compound & space group & case & experiment & functional & remark & result \\
\hline
Ga3AlO6 & R3 & - & - & DFT-PBEsol & without LO-TO splitting & top optical phonon 687 cm⁻¹ \\
hexagonal close-packed nickel & - & (0001)-plane biaxial strain: +1.5% & unstrained Ni (fcc, Fm-3m): ordered moment 0.6 μB (for Ni, 0 K, neutron diffraction) & DFT-PBE & - & density of states within about 0.2 eV of the Fermi level 2.040 states/eV per atom; spin polarisation near the Fermi level -83.70 %; largest spin moment on one atom 0.696 μB \\
Pb4C3Ge & P3m1 & - & - & r2SCAN+rVV10+SOC & doubtful: it includes the strain energy of another functional's geometry & energy of formation 1.28 eV per atom \\
ordered Sb2Se1.5Te1.5 & - & freestanding sheet, biaxially strained in plane by +3% & - & DFT-PBE & - & electron affinity 5.18 eV \\
Sc6InN7 & R-3m & - & - & DFT (LDA) & doubtful: it includes the strain energy of another functional's geometry & energy of formation -2.05 eV per atom \\
GaSe & - & sheet, +2% biaxial strain in its plane & - & DFT-r2SCAN & - & ionization potential 5.96 eV \\
Ge5C3 & P-43m & - & - & DFT-PBEsol & - & volume 14.3 Å³ per atom \\
Sb2AsPO10 & C2 & +1.5% [001] uniaxial strain, lateral dimensions fixed & - & HSE06@PBE & - & theoretical band gap 3.65 eV \\
PbZrO3 (lead(II) zirconate) & P4mm & biaxially strained by +3.6% in the (100) plane, cell otherwise fixed & - & DFT-PBEsol & - & energy relative to the unstrained cell 28.59 meV/atom; mean in-plane stress, positive in tension 7.942 GPa \\
NbHfSe4 & P2/m & at a pressure of 2 GPa & - & r2SCAN+D3(BJ) & - & theoretical band gap 0.00 eV \\
NiPdRhFe & Pmmm & - & - & DFT-PBE & - & density of states within about 0.2 eV of the Fermi level 0.785 states/eV per atom; mean Fermi velocity 3.417 10⁵ m/s; spin polarisation near the Fermi level -7.75 %; largest spin moment on one atom 2.985 μB \\
NbTaSe5 & P1 & - & - & r2SCAN+D3(BJ)-ATM & - & volume 26.4 Å³ per atom \\
A15 vanadium-gallium & Pm-3n & - & - & WC & - & net moment 0.00 μB per atom \\
wurtzite cadmium(II) telluride & P6_3mc & biaxially strained by +3% in the (0001) plane, cell otherwise fixed & unstrained CdTe (F-43m): electron mass 0.11 m_e (298 K) & r2SCAN+rVV10 & - & mean electron mass 0.08 electron masses \\
PbSrSe2 & R-3m & - & - & DFT (LDA) & - & volume 28.7 Å³ per atom \\
PtMoTe4 & P2/m & - & - & DFT (LDA) & - & density of states within about 0.2 eV of the Fermi level 0.683 states/eV per atom \\
FeNa4O3 & Cc & - & - & revTPSS & - & largest spin moment on one atom 3.359 μB \\
PdCd3 & Pm-3m & - & - & DFT-r2SCAN & - & density of states within about 0.2 eV of the Fermi level 0.294 states/eV per atom; mean Fermi velocity 12.76 10⁵ m/s; shear modulus (Hill average) 26.63 GPa; Young's modulus (Hill average) 73.06 GPa; elastic constant C11 111.3 GPa; elastic constant C12 86.67 GPa \\
HfO2 & P42/nmc & - & HfO2 (monoclinic, P21/c): smallest direct gap 5.61 eV (powder, 300 K, diffuse reflectance) & GW (G0W0 from LDA) & - & theoretical smallest direct gap 6.528 eV \\
Zr2HfO6 & P-3m1 & at a pressure of 8 GPa & - & DFT-PBEsol & - & mean electron mass 0.79 electron masses \\
MoReS6 & P4/m & - & - & DFT-PBE & without LO-TO splitting & top optical phonon 451 cm⁻¹ \\
MoN (molybdenum mononitride) & P6_3mc & initially wurtzite & - & PW91 & doubtful: it includes the strain energy of another functional's geometry & energy relative to the P63mc structure 243.1 meV/atom \\
ZrTi & P-3m1 & - & - & DFT-PBEsol & - & volume 19.5 Å³ per atom \\
ordered MgS0.5Se0.5 & P4/mmm & +1.5% [110] uniaxial strain, lateral dimensions fixed & - & DFT-r2SCAN & - & lowest optical phonon at the zone centre (negative if imaginary) 95.50 cm⁻¹ \\
GaInPAs & Cm & -0.75% uniaxial strain parallel to [010] & - & DFT-PBEsol & - & lattice constant a 13.52 Å; lattice constant b 4.034 Å; lattice constant c 11.60 Å; density 5.063 g/cm³; mean distance to the nearest neighbour 2.434 Å; shortest distance from P to its first shell of neighbours 2.356 Å \\
ordered Cd0.5Hg0.5Se & R3m & - & - & Stillinger-Weber (force field) & - & volume 27.9 Å³ per atom \\
ordered Hf0.5Ti0.5Mo & P2/m & at a pressure of 3 GPa & - & DFT-PBEsol & - & lattice constant a 2.859 Å; lattice constant b 4.323 Å; lattice constant c 5.334 Å; density 10.64 g/cm³; mean distance to the nearest neighbour 2.676 Å; shortest distance from Hf to its first shell of neighbours 2.716 Å \\
ordered Sn0.5Ge0.5S & - & freestanding sheet & - & rev-vdW-DF2 & - & mean distance to the nearest neighbour 2.500 Å; height between the outermost atoms 8.265 Å; lattice constant a 3.863 Å; lattice constant b 4.314 Å; mean distance from the S site to its 3 nearest neighbours 2.573 Å \\
Nb4Ta2AsP5 & Cm & -0.5% uniaxial strain parallel to [001] & - & DFT-PBE & - & volume 16.2 Å³ per atom \\
PCl3 & R-3 & at 1 GPa & - & HSE06@PBE & - & theoretical band gap 4.62 eV \\
tetragonal CaO2 & I4/mmm & - & - & PBE+D3(BJ) & - & lowest optical phonon at the zone centre (negative if imaginary) -79.15 cm⁻¹ \\
LaNdS6 & - & freestanding sheet & - & DFT-PBEsol & - & work function 6.11 eV \\